{"compound": "triclinic TaBr4Cl", "space_group": "P-1, No. 2", "method": "Boltzmann equation in r2SCAN+rVV10", "remark": "relaxed again to an a axis 12% shorter than its try's", "off-diagonal share of the lattice thermal conductivity at 300 K from r2SCAN Boltzmann transport [%]": 17.83, "mean relative phonon linewidth at 300 K (BTE, r2SCAN) [%]": 4.12}
{"compound": "orthorhombic Tl2TiO3", "space_group": "Pnma, No. 62", "method": "Boltzmann equation in r2SCAN", "off-diagonal share of the lattice thermal conductivity at 300 K from r2SCAN Boltzmann transport [%]": 24.00, "ratio of maximum to minimum directional lattice thermal conductivity at 300 K from the Boltzmann transport equation with the r2SCAN functional": 1.83, "worst-direction phonon thermal conductivity k_ph at 300 K (Boltzmann transport, r2SCAN) [W/(m·K)]": 0.82, "mean relative phonon linewidth at 300 K (BTE, r2SCAN) [%]": 6.10, "mean phonon thermal conductivity at 300 K calculated with the r2SCAN functional [W/(m·K)]": 1.04}
{"compound": "normal spinel MgAl2O4", "measured": "thermal conductivity 0.15 W/(cm K) (spinel, single crystal, 298 K)", "method": "Boltzmann equation in r2SCAN+rVV10", "off-diagonal share of the lattice thermal conductivity at 300 K from r2SCAN Boltzmann transport [%]": 3.33, "ratio of maximum to minimum directional lattice thermal conductivity at 300 K from the Boltzmann transport equation with the r2SCAN functional": 1.00, "worst-direction phonon thermal conductivity k_ph at 300 K (Boltzmann transport, r2SCAN) [W/(m·K)]": 37.03, "mean relative phonon linewidth at 300 K (BTE, r2SCAN) [%]": 0.74, "isotropically averaged lattice contribution to the thermal conductivity at 300 K (vdW-corrected r2SCAN) [W/(m·K)]": 37.03}
{"compound": "monoclinic Cu2HgGeTe2S2", "space_group": "C2, No. 5", "method": "Boltzmann equation in r2SCAN", "off-diagonal share of the lattice thermal conductivity at 300 K from r2SCAN Boltzmann transport [%]": 4.72, "mean relative phonon linewidth at 300 K (r2SCAN) [%]": 2.9}
{"compound": "InSiSe3", "space_group": "P-31m", "method": "Boltzmann equation in r2SCAN+rVV10", "off-diagonal share of the lattice thermal conductivity at 300 K from r2SCAN Boltzmann transport [%]": 3.58, "ratio of maximum to minimum directional lattice thermal conductivity at 300 K from the Boltzmann transport equation with the r2SCAN functional": 2.76, "worst-direction phonon thermal conductivity k_ph at 300 K (Boltzmann transport, r2SCAN) [W/(m·K)]": 1.54, "mean relative phonon linewidth at 300 K (BTE, r2SCAN) [%]": 1.78, "orientation-averaged phonon thermal conductivity at 300 K from r²SCAN Boltzmann transport calculations [W/(m·K)]": 3.35}
{"compound": "CaGa2S4", "space_group": "P21/c", "method": "Boltzmann equation in r2SCAN", "off-diagonal share of the lattice thermal conductivity at 300 K from r2SCAN Boltzmann transport [%]": 18.46, "mean relative phonon linewidth at 300 K (r2SCAN) [%]": 1.9}
{"compound": "GdSbTe3", "space_group": "R3m", "method": "Boltzmann equation in r2SCAN+rVV10", "off-diagonal share of the lattice thermal conductivity at 300 K from r2SCAN Boltzmann transport [%]": 3.00, "mean relative phonon linewidth at 300 K (BTE, r2SCAN) [%]": 1.60}
{"compound": "orthorhombic LuAgSe2", "space_group": "P212121, No. 19", "method": "Boltzmann equation in r2SCAN", "off-diagonal share of the lattice thermal conductivity at 300 K from r2SCAN Boltzmann transport [%]": 26.14, "ratio of maximum to minimum directional lattice thermal conductivity at 300 K from the Boltzmann transport equation with the r2SCAN functional": 1.15, "worst-direction phonon thermal conductivity k_ph at 300 K (Boltzmann transport, r2SCAN) [W/(m·K)]": 0.76, "mean relative phonon linewidth at 300 K (BTE, r2SCAN) [%]": 5.88, "orientation-averaged phonon thermal conductivity at 300 K from r²SCAN Boltzmann transport calculations [W/(m·K)]": 0.83}
{"compound": "rhombohedral ordered ZnTe0.5Se0.5", "space_group": "R3m, No. 160", "method": "Boltzmann equation in r2SCAN", "off-diagonal share of the lattice thermal conductivity at 300 K from r2SCAN Boltzmann transport [%]": 0.66, "ratio of maximum to minimum directional lattice thermal conductivity at 300 K from the Boltzmann transport equation with the r2SCAN functional": 1.05, "worst-direction phonon thermal conductivity k_ph at 300 K (Boltzmann transport, r2SCAN) [W/(m·K)]": 10.92, "mean relative phonon linewidth at 300 K (BTE, r2SCAN) [%]": 1.05, "mean phonon thermal conductivity at 300 K calculated with the r2SCAN functional [W/(m·K)]": 11.3}
{"compound": "orthorhombic ordered Hg0.25Cd0.75O", "space_group": "Pmn21, No. 31", "method": "Boltzmann equation in r2SCAN", "off-diagonal share of the lattice thermal conductivity at 300 K from r2SCAN Boltzmann transport [%]": 14.79, "mean relative phonon linewidth at 300 K (r2SCAN) [%]": 3.5}
{"compound": "ZrAuIn", "space_group": "F-43m", "method": "Boltzmann equation in r2SCAN", "off-diagonal share of the lattice thermal conductivity at 300 K from r2SCAN Boltzmann transport [%]": 0.49, "ratio of maximum to minimum directional lattice thermal conductivity at 300 K from the Boltzmann transport equation with the r2SCAN functional": 1.00, "worst-direction phonon thermal conductivity k_ph at 300 K (Boltzmann transport, r2SCAN) [W/(m·K)]": 12.79, "mean relative phonon linewidth at 300 K (BTE, r2SCAN) [%]": 0.53, "mean phonon thermal conductivity at 300 K calculated with the r2SCAN functional [W/(m·K)]": 12.79}
{"compound": "trigonal Ba3MgTa2O9", "space_group": "P-3m1, No. 164", "method": "Boltzmann equation in r2SCAN", "off-diagonal share of the lattice thermal conductivity at 300 K from r2SCAN Boltzmann transport [%]": 7.17, "ratio of maximum to minimum directional lattice thermal conductivity at 300 K from the Boltzmann transport equation with the r2SCAN functional": 1.15, "worst-direction phonon thermal conductivity k_ph at 300 K (Boltzmann transport, r2SCAN) [W/(m·K)]": 5.56, "mean relative phonon linewidth at 300 K (BTE, r2SCAN) [%]": 1.62, "mean phonon thermal conductivity at 300 K calculated with the r2SCAN functional [W/(m·K)]": 6.1}
{"compound": "rhombohedral Cs2RbAg3P2", "space_group": "R-3m, No. 166", "method": "Boltzmann equation in r2SCAN+rVV10", "off-diagonal share of the lattice thermal conductivity at 300 K from r2SCAN Boltzmann transport [%]": 28.15, "ratio of maximum to minimum directional lattice thermal conductivity at 300 K from the Boltzmann transport equation with the r2SCAN functional": 1.18, "worst-direction phonon thermal conductivity k_ph at 300 K (Boltzmann transport, r2SCAN) [W/(m·K)]": 0.45, "mean relative phonon linewidth at 300 K (BTE, r2SCAN) [%]": 6.46, "orientation-averaged phonon thermal conductivity at 300 K from r²SCAN Boltzmann transport calculations [W/(m·K)]": 0.51}
{"compound": "orthorhombic Zr3WN6", "space_group": "Cmc21, No. 36", "method": "Boltzmann equation in r2SCAN", "off-diagonal share of the lattice thermal conductivity at 300 K from r2SCAN Boltzmann transport [%]": 6.39, "ratio of maximum to minimum directional lattice thermal conductivity at 300 K from the Boltzmann transport equation with the r2SCAN functional": 1.67, "smallest principal value of the lattice thermal conductivity tensor at 300 K calculated with the r²SCAN functional [W/(m·K)]": 4.63, "mean relative phonon linewidth at 300 K (BTE, r2SCAN) [%]": 1.68, "orientation-averaged phonon thermal conductivity at 300 K from r²SCAN Boltzmann transport calculations [W/(m·K)]": 6.48}
{"compound": "YZnAsO", "space_group": "P4/nmm", "method": "Boltzmann equation in r2SCAN", "off-diagonal share of the lattice thermal conductivity at 300 K from r2SCAN Boltzmann transport [%]": 2.99, "ratio of maximum to minimum directional lattice thermal conductivity at 300 K from the Boltzmann transport equation with the r2SCAN functional": 2.16, "worst-direction phonon thermal conductivity k_ph at 300 K (Boltzmann transport, r2SCAN) [W/(m·K)]": 3.04, "mean relative phonon linewidth at 300 K (BTE, r2SCAN) [%]": 2.40, "mean phonon thermal conductivity at 300 K calculated with the r2SCAN functional [W/(m·K)]": 5.39}
{"compound": "tetragonal Sr3Ga2O6", "space_group": "I4/mmm, No. 139", "method": "Boltzmann equation in r2SCAN", "off-diagonal share of the lattice thermal conductivity at 300 K from r2SCAN Boltzmann transport [%]": 9.70, "ratio of maximum to minimum directional lattice thermal conductivity at 300 K from the Boltzmann transport equation with the r2SCAN functional": 1.38, "worst-direction phonon thermal conductivity k_ph at 300 K (Boltzmann transport, r2SCAN) [W/(m·K)]": 4.49, "mean relative phonon linewidth at 300 K (BTE, r2SCAN) [%]": 2.96, "mean phonon thermal conductivity at 300 K calculated with the r2SCAN functional [W/(m·K)]": 5.64}
{"compound": "orthorhombic ZnSiN2", "space_group": "Pna21", "method": "Boltzmann equation in r2SCAN", "off-diagonal share of the lattice thermal conductivity at 300 K from r2SCAN Boltzmann transport [%]": 0.41, "ratio of maximum to minimum directional lattice thermal conductivity at 300 K from the Boltzmann transport equation with the r2SCAN functional": 1.19, "smallest principal value of the lattice thermal conductivity tensor at 300 K calculated with the r²SCAN functional [W/(m·K)]": 50.7, "mean relative phonon linewidth at 300 K (BTE, r2SCAN) [%]": 0.75, "orientation-averaged phonon thermal conductivity at 300 K from r²SCAN Boltzmann transport calculations [W/(m·K)]": 54.38}
{"compound": "rhombohedral HgInAsSe", "space_group": "R3m, No. 160", "method": "Boltzmann equation in r2SCAN+rVV10", "off-diagonal share of the lattice thermal conductivity at 300 K from r2SCAN Boltzmann transport [%]": 4.00, "mean relative phonon linewidth at 300 K (BTE, r2SCAN) [%]": 4.40}
{"compound": "monoclinic CuCdAlTe3", "space_group": "Cm, No. 8", "method": "Boltzmann equation in r2SCAN", "off-diagonal share of the lattice thermal conductivity at 300 K from r2SCAN Boltzmann transport [%]": 0.99, "ratio of maximum to minimum directional lattice thermal conductivity at 300 K from the Boltzmann transport equation with the r2SCAN functional": 1.27, "worst-direction phonon thermal conductivity k_ph at 300 K (Boltzmann transport, r2SCAN) [W/(m·K)]": 4.86, "mean relative phonon linewidth at 300 K (BTE, r2SCAN) [%]": 1.46, "mean phonon thermal conductivity at 300 K calculated with the r2SCAN functional [W/(m·K)]": 5.36}
{"compound": "triclinic Sc4Al4O11", "space_group": "P1, No. 1", "method": "Boltzmann equation in r2SCAN", "off-diagonal share of the lattice thermal conductivity at 300 K from r2SCAN Boltzmann transport [%]": 7.23, "ratio of maximum to minimum directional lattice thermal conductivity at 300 K from the Boltzmann transport equation with the r2SCAN functional": 1.15, "worst-direction phonon thermal conductivity k_ph at 300 K (Boltzmann transport, r2SCAN) [W/(m·K)]": 8.75, "mean relative phonon linewidth at 300 K (BTE, r2SCAN) [%]": 1.27, "orientation-averaged phonon thermal conductivity at 300 K from r²SCAN Boltzmann transport calculations [W/(m·K)]": 9.25, "r2SCAN orientationally averaged lattice thermal conductivity κ_lat for 20 nm grains at 300 K [W/(m·K)]": 3.74}
{"compound": "triclinic Y4Hf3O12", "space_group": "P-1, No. 2", "method": "Boltzmann equation in r2SCAN", "off-diagonal share of the lattice thermal conductivity at 300 K from r2SCAN Boltzmann transport [%]": 7.24, "ratio of maximum to minimum directional lattice thermal conductivity at 300 K from the Boltzmann transport equation with the r2SCAN functional": 1.43, "worst-direction phonon thermal conductivity k_ph at 300 K (Boltzmann transport, r2SCAN) [W/(m·K)]": 5.41, "mean relative phonon linewidth at 300 K (BTE, r2SCAN) [%]": 1.92, "orientation-averaged phonon thermal conductivity at 300 K from r²SCAN Boltzmann transport calculations [W/(m·K)]": 6.42, "r2SCAN orientationally averaged lattice thermal conductivity κ_lat for 20 nm grains at 300 K [W/(m·K)]": 2.46}
{"compound": "Zn2PN3", "space_group": "Cmc21", "method": "Boltzmann equation in r2SCAN", "off-diagonal share of the lattice thermal conductivity at 300 K from r2SCAN Boltzmann transport [%]": 0.64, "ratio of maximum to minimum directional lattice thermal conductivity at 300 K from the Boltzmann transport equation with the r2SCAN functional": 1.26, "worst-direction phonon thermal conductivity k_ph at 300 K (Boltzmann transport, r2SCAN) [W/(m·K)]": 26.75, "mean relative phonon linewidth at 300 K (BTE, r2SCAN) [%]": 1.06, "orientation-averaged phonon thermal conductivity at 300 K from r²SCAN Boltzmann transport calculations [W/(m·K)]": 29.96}
{"compound": "stannite-type CuZn2InS4", "method": "Boltzmann equation in r2SCAN", "off-diagonal share of the lattice thermal conductivity at 300 K from r2SCAN Boltzmann transport [%]": 1.45, "ratio of maximum to minimum directional lattice thermal conductivity at 300 K from the Boltzmann transport equation with the r2SCAN functional": 1.01, "worst-direction phonon thermal conductivity k_ph at 300 K (Boltzmann transport, r2SCAN) [W/(m·K)]": 13.58, "mean relative phonon linewidth at 300 K (BTE, r2SCAN) [%]": 1.55, "mean phonon thermal conductivity at 300 K calculated with the r2SCAN functional [W/(m·K)]": 13.66}
{"compound": "Au4SiO4", "space_group": "P42/n", "method": "Boltzmann equation in r2SCAN", "off-diagonal share of the lattice thermal conductivity at 300 K from r2SCAN Boltzmann transport [%]": 4.83, "ratio of maximum to minimum directional lattice thermal conductivity at 300 K from the Boltzmann transport equation with the r2SCAN functional": 1.24, "worst-direction phonon thermal conductivity k_ph at 300 K (Boltzmann transport, r2SCAN) [W/(m·K)]": 2.68, "mean relative phonon linewidth at 300 K (BTE, r2SCAN) [%]": 1.39, "orientation-averaged phonon thermal conductivity at 300 K from r²SCAN Boltzmann transport calculations [W/(m·K)]": 3.11}
{"compound": "CaMg2Sb2", "space_group": "P-3m1", "measured": "thermal conductivity 4.55 W/(m K) (polycrystal, 295 K, laser flash)", "method": "Boltzmann equation in r2SCAN", "off-diagonal share of the lattice thermal conductivity at 300 K from r2SCAN Boltzmann transport [%]": 1.22, "ratio of maximum to minimum directional lattice thermal conductivity at 300 K from the Boltzmann transport equation with the r2SCAN functional": 1.15, "worst-direction phonon thermal conductivity k_ph at 300 K (Boltzmann transport, r2SCAN) [W/(m·K)]": 4.87, "mean relative phonon linewidth at 300 K (BTE, r2SCAN) [%]": 1.37, "mean phonon thermal conductivity at 300 K calculated with the r2SCAN functional [W/(m·K)]": 5.34}
{"compound": "orthorhombic Ga2GeO4F2", "space_group": "Pnma, No. 62", "method": "Boltzmann equation in r2SCAN", "off-diagonal share of the lattice thermal conductivity at 300 K from r2SCAN Boltzmann transport [%]": 4.42, "ratio of maximum to minimum directional lattice thermal conductivity at 300 K from the Boltzmann transport equation with the r2SCAN functional": 1.05, "worst-direction phonon thermal conductivity k_ph at 300 K (Boltzmann transport, r2SCAN) [W/(m·K)]": 12.04, "mean relative phonon linewidth at 300 K (BTE, r2SCAN) [%]": 1.31, "mean phonon thermal conductivity at 300 K calculated with the r2SCAN functional [W/(m·K)]": 12.3}
{"compound": "MgIn2S4", "space_group": "Fd-3m", "method": "Boltzmann equation in r2SCAN+rVV10", "off-diagonal share of the lattice thermal conductivity at 300 K from r2SCAN Boltzmann transport [%]": 5.92, "ratio of maximum to minimum directional lattice thermal conductivity at 300 K from the Boltzmann transport equation with the r2SCAN functional": 1.00, "worst-direction phonon thermal conductivity k_ph at 300 K (Boltzmann transport, r2SCAN) [W/(m·K)]": 7.03, "mean relative phonon linewidth at 300 K (BTE, r2SCAN) [%]": 1.99, "orientation-averaged phonon thermal conductivity at 300 K from r²SCAN Boltzmann transport calculations [W/(m·K)]": 7.03, "orientationally averaged lattice contribution to the thermal conductivity for a crystallite size of 20 nm at 300 K (vdW-corrected r2SCAN) [W/(m·K)]": 1.82}
{"compound": "monoclinic AgMgGaSe3", "space_group": "Cm, No. 8", "method": "Boltzmann equation in r2SCAN+rVV10", "off-diagonal share of the lattice thermal conductivity at 300 K from r2SCAN Boltzmann transport [%]": 6.67, "ratio of maximum to minimum directional lattice thermal conductivity at 300 K from the Boltzmann transport equation with the r2SCAN functional": 1.92, "worst-direction phonon thermal conductivity k_ph at 300 K (Boltzmann transport, r2SCAN) [W/(m·K)]": 1.06, "mean relative phonon linewidth at 300 K (BTE, r2SCAN) [%]": 3.62, "orientation-averaged phonon thermal conductivity at 300 K from r²SCAN Boltzmann transport calculations [W/(m·K)]": 1.47, "orientationally averaged lattice contribution to the thermal conductivity for a crystallite size of 20 nm at 300 K (vdW-corrected r2SCAN) [W/(m·K)]": 0.795}
{"compound": "KInTe2", "space_group": "I4/mcm", "method": "Boltzmann equation in r2SCAN", "off-diagonal share of the lattice thermal conductivity at 300 K from r2SCAN Boltzmann transport [%]": 4.76, "ratio of maximum to minimum directional lattice thermal conductivity at 300 K from the Boltzmann transport equation with the r2SCAN functional": 3.48, "worst-direction phonon thermal conductivity k_ph at 300 K (Boltzmann transport, r2SCAN) [W/(m·K)]": 0.75, "mean relative phonon linewidth at 300 K (BTE, r2SCAN) [%]": 2.88, "mean phonon thermal conductivity at 300 K calculated with the r2SCAN functional [W/(m·K)]": 1.36}
{"compound": "monoclinic InAl2As3", "space_group": "Cc, No. 9", "method": "Boltzmann equation in r2SCAN+rVV10", "off-diagonal share of the lattice thermal conductivity at 300 K from r2SCAN Boltzmann transport [%]": 0.48, "ratio of maximum to minimum directional lattice thermal conductivity at 300 K from the Boltzmann transport equation with the r2SCAN functional": 1.17, "worst-direction phonon thermal conductivity k_ph at 300 K (Boltzmann transport, r2SCAN) [W/(m·K)]": 18.62, "mean relative phonon linewidth at 300 K (BTE, r2SCAN) [%]": 0.38, "isotropically averaged lattice contribution to the thermal conductivity at 300 K (vdW-corrected r2SCAN) [W/(m·K)]": 20.1}
{"compound": "orthorhombic GdScO3", "method": "Boltzmann equation in r2SCAN", "off-diagonal share of the lattice thermal conductivity at 300 K from r2SCAN Boltzmann transport [%]": 10.83, "mean relative phonon linewidth at 300 K (BTE, r2SCAN) [%]": 2.90}
{"compound": "Rh2O3(II)-type In2O3", "measured": "In2O3 (Ia-3): thermal conductivity 15 W/(m K) (single crystal, 300 K)", "method": "Boltzmann equation in r2SCAN", "off-diagonal share of the lattice thermal conductivity at 300 K from r2SCAN Boltzmann transport [%]": 3.59, "ratio of maximum to minimum directional lattice thermal conductivity at 300 K from the Boltzmann transport equation with the r2SCAN functional": 1.02, "worst-direction phonon thermal conductivity k_ph at 300 K (Boltzmann transport, r2SCAN) [W/(m·K)]": 11.70, "mean relative phonon linewidth at 300 K (BTE, r2SCAN) [%]": 1.89, "mean phonon thermal conductivity at 300 K calculated with the r2SCAN functional [W/(m·K)]": 11.82}